## Pt3Ge (C2/m)
DFT (PBE) results
average volume per atom: 15.8 A^3/atom

## Mn9Cu3CN2 (P-3m1)
PET-OMat-S (machine-learned potential) results
average volume per atom: 11.2 A^3/atom

## Mg4SnGeSi2N8 (P1)
DFT-LDA results
average volume per atom: 11.6 A^3/atom

## Pd4Te3S5 (R3)
MACE-MPA-0 (machine-learned potential) results
average volume per atom: 20.4 A^3/atom

## ZnHgTe2 (R3m)
r2SCAN+rVV10 results
average volume per atom: 31.3 A^3/atom

## MgZn2Al2Si3N8 (Pm)
DFT (PBEsol) results
average volume per atom: 10.4 A^3/atom

## SnGeSe3S (Pm)
PBE+D3(BJ) results
average volume per atom: 23.0 A^3/atom

## TiIrSi2 (Pmc2_1)
DFT (PBEsol) results
average volume per atom: 14.0 A^3/atom

## silicon dioxide (Cc)
DFT (PBE) results
average volume per atom: 15.7 A^3/atom
measured: volume = 14.65 Å³/atom (diffraction)

## As3PNb4O16 (P1)
SevenNet-0 (machine-learned potential) results
average volume per atom: 14.1 A^3/atom

## gamma-yttrium pyrosilicate (P2_1/c)
DFT (PBEsol) results
average volume per atom: 12.8 A^3/atom
measured: Y2Si2O7 (C2/m): volume = 12.92 Å³/atom (280 K, diffraction)

## Ni2SiGe (Pmc2_1)
DFT (PBE) results
average volume per atom: 13.0 A^3/atom

## 2H-LiNbS2
PET-OMat-S (machine-learned potential) results
average volume per atom: 16.0 A^3/atom
measured: volume = 15.49 Å³/atom (diffraction)

## SrMgHfTiO6 (Pmmm)
MACE-MPA-0 (machine-learned potential) results
average volume per atom: 12.8 A^3/atom

## MnCoB (Fmmm)
DFT (PBEsol) results
average volume per atom: 8.5 A^3/atom

## BeZn3S4 (P-43m)
DFT (PBE) results
average volume per atom: 18.6 A^3/atom

## potassium triselenide (Cmc2_1)
DFT (PBE) results
average volume per atom: 32.0 A^3/atom
measured: volume = 30.89 Å³/atom (diffraction)

## Ti2SiGe (C2/m)
DFT (PBE) results
average volume per atom: 15.5 A^3/atom

## In2NAs (P3m1)
PET-MAD-S 1.6 (machine-learned potential) results
average volume per atom: 21.4 A^3/atom

## HgZnSe2 (P3m1)
SevenNet-l3i5 (machine-learned potential) results
average volume per atom: 27.1 A^3/atom

## wurtzite-derived magnesium germanium nitride
MACE-MPA-0 (machine-learned potential) results
average volume per atom: 12.2 A^3/atom

## Cs4Pb2SnGeI12 (Pm)
SevenNet-0 (machine-learned potential) results
average volume per atom: 47.5 A^3/atom

## Sn2BiNbO6 (R3)
rev-vdW-DF2 results
average volume per atom: 17.8 A^3/atom

## Sr2ZrSnO6 (Fm-3m)
DFT (PBEsol) results
average volume per atom: 13.7 A^3/atom

## KTaO3 (Pm-3m)
SevenNet-0+D3(BJ) (machine-learned potential) results
average volume per atom: 12.9 A^3/atom
measured: volume = 12.69 Å³/atom (298 K, diffraction)

## In2Ga4AsP5 (Cm)
SevenNet-l3i5 (machine-learned potential) results
average volume per atom: 23.1 A^3/atom

## Fe2CoNi (I-4m2)
DFT (PBEsol) results
average volume per atom: 10.8 A^3/atom

## Hf5ZrAl2N2 (Cm)
PET-MAD-S 1.6 (machine-learned potential) results
average volume per atom: 16.8 A^3/atom

## InGaPSb (R3m)
DFT (PBE) results
average volume per atom: 28.4 A^3/atom

## NbWMo (P3m1)
SevenNet-l3i5 (machine-learned potential) results
average volume per atom: 16.7 A^3/atom

## chalcopyrite AGSe
DFT-LDA results
average volume per atom: 23.6 A^3/atom
measured: volume = 24.42 Å³/atom (diffraction)

## Si2CN4 (Aea2)
DFT (PBEsol) results
average volume per atom: 13.4 A^3/atom